Within MACE-MPA-0 (machine-learned potential), tetragonal Ti-Ir-Cu compound Ti4IrCu3 in P4mm (remark: without LO-TO splitting) is found to have a highest-frequency Γ mode without LO–TO splitting of 275 cm⁻¹.

orthorhombic ZnAsP in I212121 was studied in hybrid DFT (HSE06), where its E_form equals -0.2 eV/atom.

Within rVV10, V3S2 in I4/mmm (remark: without LO-TO splitting) is found to have a highest-frequency Γ mode without LO–TO splitting of 391 cm⁻¹.

orthorhombic ordered Ge0.5Si2.5C in Pmm2 (+3.6% uniaxial strain along [100], other dimensions held) was studied in r2SCAN+SOC, where its density of states N(E) averaged over approximately E_F ± 0.2 eV equals 0.040 states/eV per atom, its E_strained − E_unstrained equals 15.01 meV per atom and its uniaxial tensile stress (negative in compression) equals 8.683 GPa.

rhombohedral Al2In3Sb2As3 in R3m (+1% uniaxial strain along [1-100]) was studied in hybrid DFT (HSE06), where its V/N equals 29 Å³ per atom.

Within hybrid DFT (HSE06), tetragonal Sc-Au-Ga-Al compound ScAuGaAl4 in P4/mmm is found to have a density of states N(E) averaged over approximately E_F ± 0.2 eV of 0.264 states/eV per atom, a Hill-averaged shear modulus G_H of 27.46 GPa, an E_VRH of 74.88 GPa, a stiffness matrix element C11 of 177.3 GPa, a stiffness matrix element C12 of 30.51 GPa and a stiffness matrix element C13 of 69.26 GPa.

Within DFT-PBEsol, MoCuAl in P4/nmm is found to have a V/N of 14 Å³ per atom.

rhombohedral PtZrF6 (platinum zirconium fluoride) in R-3 was studied in DFT (r2SCAN), where its density of states N(E) averaged over approximately E_F ± 0.2 eV equals 0.870 states/eV per atom.

tetragonal Hf-Zr-Al compound HfZr2Al in I4/mmm was studied in DFT (r2SCAN), where its density of states N(E) averaged over approximately E_F ± 0.2 eV equals 0.769 states/eV per atom, its ⟨v_F⟩ equals 3.483 10⁵ m/s, its polarization-averaged intraband plasma energy equals 3.802 eV, its Drude plasma frequency for light polarized in the basal plane equals 4.337 eV, its ω_p ∥ c equals 2.397 eV and its direction-averaged ρλ equals 13.94 10⁻¹⁶ Ω m².

Within DFT-PBEsol, 1T-PdSe2 (at 10 GPa) is found to have a density of states N(E) averaged over approximately E_F ± 0.2 eV of 0.419 states/eV per atom and a ⟨v_F⟩ of 6.255 10⁵ m/s.

rhombohedral Ba-Hf-Bi compound BaHfBi2 in R-3m was studied in DFT-PBEsol, where its stiffness matrix element C13 equals 40.28 GPa, its stiffness matrix element C33 equals 79.87 GPa, its stiffness matrix element C44 equals 40.49 GPa, its VRH Poisson's ratio equals 0.289, its speed of sound (longitudinal, polycrystalline) equals 2.964 km s⁻¹ and its S-wave velocity of the polycrystalline material equals 1.614 km s⁻¹.

Within AM05, tetragonal ordered HgS0.5Se0.5 in P-4m2 is found to have a highest phonon frequency at q = 0 for the cell used in the calculation of 252.9 cm⁻¹.

Within DFT-PBEsol, MgHgTe2 in P3m1 is found to have a bulk modulus B_0 of 39 GPa.

tetragonal CuTlSe2 (copper thallium selenide) in P-4m2 was studied in DFT-PBEsol, where its Hill-averaged shear modulus G_H equals 18.37 GPa, its E_VRH equals 49.66 GPa, its stiffness matrix element C11 equals 85.31 GPa, its stiffness matrix element C12 equals 33.72 GPa, its stiffness matrix element C13 equals 48.54 GPa and its stiffness matrix element C33 equals 69.52 GPa.

hexagonal InAs (indium arsenide) in P63/mmc was studied in hybrid DFT (HSE06), where its calculated energy band gap equals 0.0 eV. Experiment gives InAs (zincblende, F-43m) a band gap of 0.35 eV (298 K, direct).

Within PET-OMat-S (machine-learned potential), tetragonal CdCN2 in I-42d is found to have a Hill-averaged shear modulus G_H of 7.90 GPa, an E_VRH of 22.44 GPa, a stiffness matrix element C11 of 44.36 GPa, a stiffness matrix element C12 of 37.57 GPa, a stiffness matrix element C13 of 55.62 GPa and a stiffness matrix element C33 of 125.8 GPa.

Within hybrid DFT (HSE06), tetragonal Cu2InGaSe4 (copper indium gallium selenide) in I-4 is found to have a calculated energy band gap of 2.2 eV.

B2Cl3I3 in Pm (at 4.5 GPa) was studied in r2SCAN+D3(BJ), where its calculated E_g (direct) equals 2.843 eV.

orthorhombic Mo-Ag compound MoAg3 in Pmmm was studied in LDA (VWN) (remark: doubtful), where its ⟨v_F⟩ equals 3.389 10⁵ m/s.

orthorhombic Ca-Rh-Cu-Ga compound Ca2RhCuGa in Imm2 was studied in MACE-MPA-0 (machine-learned potential), where its V/N equals 21 Å³ per atom.

Within DFT (r2SCAN), LaMo2Si2C in P4/mmm (+2.4% uniaxial strain along [110]) is found to have a mean lateral strain ε_lat of -0.652 %.

Within r2SCAN+D3(BJ), monoclinic Ga2Al2CdZnO8 in C2/m is found to have an effective mass of electrons of 0.29 m_e.

Within DFT-PBEsol, zinc-blende InP is found to have a V/N of 25 Å³ per atom. In the lab, it shows a volume of 25.03 Å³/atom (diffraction).

Within r2SCAN+D3(BJ), tetragonal Li2K2SeTe in P4mm (-1.2% uniaxial strain along [110]) is found to have a lowest Γ-point phonon frequency excluding acoustic modes (imaginary reported as negative) of 81.38 cm⁻¹, a mean electronic dielectric constant ε_∞ of 3.962 and an isotropically averaged refractive index n(λ → ∞) of 1.991.

Within r2SCAN0, tetragonal Ba2ScLiO4 (barium scandium lithium oxide) in P4/mmm is found to have a calculated E_g (direct) of 4.173 eV.

orthorhombic La-Ru-Ir compound La4RuIr in Cmmm was studied in PET-OMat-S (machine-learned potential), where its lowest Γ-point phonon frequency excluding acoustic modes (imaginary reported as negative) equals 11.90 cm⁻¹.

hexagonal Mg2Ge (magnesium germanide) in P-62m was studied in vdW-DF2, where its density of states N(E) averaged over approximately E_F ± 0.2 eV equals 0.252 states/eV per atom.

Within DFT (LDA), trigonal Al2InP2Sb in P3m1 (remark: doubtful: it includes the strain energy of another functional's geometry) is found to have an E_form of -0.3 eV/atom.

KCdSbBr3Cl3 in P1 was studied in PET-OMAD-S (machine-learned potential), where its bulk modulus B_0 equals 13 GPa.

Within DFT-PBEsol, rhombohedral SrIn2SnO6 (strontium indium tin oxide) in R3 is found to have a V/N of 14 Å³ per atom.

Sc3SeS in P2/m (on the lattice of In3SeS) was studied in DFT (r2SCAN), where its avg. NN distance r_NN equals 2.731 Å and its mean Sc-site bond distance (CN = 6) equals 3.067 Å.

ZrNb2Mo3 in P4/mmm was studied in HISS, where its density of states N(E) averaged over approximately E_F ± 0.2 eV equals 0.896 states/eV per atom.